Crystal & Space group & Case & Functional & Remark & Result & measured \\
\hline
calcite-type zinc carbonate & - & uniaxially strained by -2.4% along [0001] & PET-MAD-S 1.6 (machine-learned potential) & - & lowest optical phonon at the zone centre (negative if imaginary) 144.0 cm⁻¹ & - \\
ordered Sc$_{3}$Ga$_{0.5}$Al$_{0.5}$C & P4/mmm & - & PET-OMat-S (machine-learned potential) & - & shear modulus (Hill average) 81.42 GPa; Young's modulus (Hill average) 191.3 GPa; elastic constant C11 213.2 GPa; elastic constant C12 40.23 GPa; elastic constant C13 40.17 GPa; elastic constant C33 214.1 GPa & - \\
PrFe2Ge2 & I4/mmm & +3.38% shear strain between [100] and [001] & PBEsol & - & mean distance to the nearest neighbour 2.461 Å; shortest distance from Fe to its first shell of neighbours 2.302 Å; longest distance from Fe to its first shell of neighbours 2.323 Å & - \\
L12 PaIr$_{3}$ & - & ε$_{biax}$ = -1.2% in the (001) plane & PET-MAD-S 1.6 (machine-learned potential) & - & lowest optical phonon at the zone centre (negative if imaginary) 81.35 cm⁻¹ & - \\
cubic perovskite yttrium orthoaluminate & - & at 5 gigapascals & PBEsol & - & electron effective mass 0.44 m_e & - \\
ordered Zr$_{0.5}$Ti$_{0.5}$Si & Cmmm & - & LDA & - & volume 15.6 Å³/atom & - \\
LiSnTeSe & R3m & - & PBE+D3(BJ) & doubtful: it includes the strain energy of another functional's geometry & formation energy -0.62 eV/atom & - \\
platinum monosulfide (PtS) & P4$_{2}$/mmc & +1.8% shear, axes [110] and [001] & PBEsol & - & calculated smallest direct gap 0.455 eV & unstrained PtS (tetragonal, B17, P42/mmc): optical gap 0.8 eV (polycrystal) \\
Pt$_{3}$Zn$_{3}$Sn$_{2}$ & Pmm2 & uniaxially strained by +2% along [100] & SCAN & - & density of states within about 0.2 eV of the Fermi level 0.267 states/eV per atom & - \\
ordered Ge$_{0.75}$Si$_{0.25}$ & P6$_{3}$mc & - & PET-OMat-S (machine-learned potential) & - & formation energy 0.02 eV/atom & - \\
ordered PdPtGe$_{0.5}$Si$_{1.5}$ & Pm & at the lattice parameters of Ni$_{2}$Pt$_{2}$GeSi$_{3}$ & PBEsol & - & density of states within about 0.2 eV of the Fermi level 0.223 states/eV per atom & - \\
InGa$_{2}$SbBi$_{2}$ & P3m1 & - & PET-OMAD-S (machine-learned potential) & - & formation energy 0.01 eV/atom & - \\
HfSnS$_{3}$Se & Cm & +2% equibiaxial strain in (001), other strain components zero & PBE+D3(BJ) & - & energy relative to the unstrained cell 5.323 meV/atom; mean in-plane stress, positive in tension 1.832 GPa & - \\
Li2SiO3 & Cmc21 & -2.4% biaxial strain in the (100) plane & LDA & - & volume 9.1 Å³/atom & unstrained Li2SiO3 (Cmc21): volume 9.84 Å³/atom (diffraction) \\
TaCrC$_{2}$ & P4/mmm & at 5 gigapascals & PET-OMat-S (machine-learned potential) & - & volume 10.1 Å³/atom & - \\
matlockite-type BaFCl & P4/nmm & at 4.5 gigapascals & r2SCAN & - & hole mass (harmonic mean over directions) 1.376 m_e & - \\
tantalum(IV) sulfide (TaS$_{2}$) & - & atomically thin sheet, ε$_{biax}$ = +4% in plane & PBEsol+SOC & - & work function 6.04 eV & - \\
CsCl-type nickel monoaluminide & - & at 2.5 gigapascals & LDA & - & density of states within about 0.2 eV of the Fermi level 0.390 states/eV per atom; mean Fermi velocity 7.678 10⁵ m/s & - \\
molybdenum(VI) oxide (MoO$_{3}$) & - & atomically thin sheet, ε$_{biax}$ = -2% in plane & r2SCAN & - & ionization potential 8.78 eV & - \\
Li$_{2}$NiW$_{2}$O$_{8}$ & P-1 & ε$_{biax}$ = -1% in the (010) plane & PBE & - & largest spin moment on one atom 1.563 μB; energy relative to the unstrained cell 1.692 meV/atom; mean in-plane stress, positive in tension -2.293 GPa & unstrained Li2NiW2O8 (triclinic, P-1): ordered moment 1.8 μB (for Ni, 1.5 K, neutron powder diffraction) \\
Ir$_{3}$Ga & Pm-3m & - & AM05 & - & formation energy -0.04 eV/atom & - \\
Ga$_{3}$Al$_{3}$NAs$_{5}$ & Pmm2 & ε$_{biax}$ = +0.8% in the (001) plane & PBE & - & electron effective mass 0.19 m_e & - \\
strontium hafnate (SrHfO$_{3}$) & P4/mbm & - & r2SCAN & - & calculated smallest direct gap 4.508 eV & SrHfO3 (Pnma): band gap 6.1 eV (film, spectroscopic ellipsometry) \\
IrCo & R-3m & -2.4% equibiaxial strain in (11-20), other strain components zero & PBE & - & magnetic moment 0.00 μB/atom & - \\